Benchmark for C5H5BrNO4Re (P-1)

Volume: calculated: rVV10 12.26 Å³/atom | expt.: 12.58 Å³/atom (293 K, diffraction)